r²SCAN run on RbMnSb in P4/nmm, tetragonal finished: bulk modulus K = 24 GPa
MACE-MPA-0 (machine-learned potential) run on CaTiCd4Sb4 in P2/m, monoclinic finished: bulk modulus K = 43 GPa
GGA-PBEsol run on cubic perovskite lithium barium hydride finished: bulk modulus K = 42 GPa
SevenNet-0 (machine-learned potential) run on CrTaC2 in R-3m, rhombohedral finished: bulk modulus K = 254 GPa
PET-OMAD-S (machine-learned potential) run on InBAl2Sb4 in Pmm2, orthorhombic finished: bulk modulus K = 55 GPa
MACE-MPA-0 (machine-learned potential) run on TaMoN2 in P-6, hexagonal finished: bulk modulus K = 269 GPa
SevenNet-0+D3(BJ) (machine-learned potential) run on Na2TaNbO6 in R3, rhombohedral finished: bulk modulus K = 123 GPa
SevenNet-l3i5 (machine-learned potential) run on PtCu2Al2 in R3m, rhombohedral finished: bulk modulus K = 149 GPa
PET-OMat-S (machine-learned potential) run on Ge11Si in Cm, monoclinic finished: bulk modulus K = 58 GPa
GFN1-xTB (tight binding) run on zinc-blende copper(I) bromide finished: bulk modulus K = 51 GPa [observed: bulk modulus 36.6 GPa (powder, high-pressure neutron diffraction)]
MACE-MPA-0 (machine-learned potential) run on LiMgPdSn in F-43m, cubic finished: bulk modulus K = 72 GPa
PET-MAD-S 1.6 (machine-learned potential) run on Ta4V3C7 in R-3m, rhombohedral finished: bulk modulus K = 241 GPa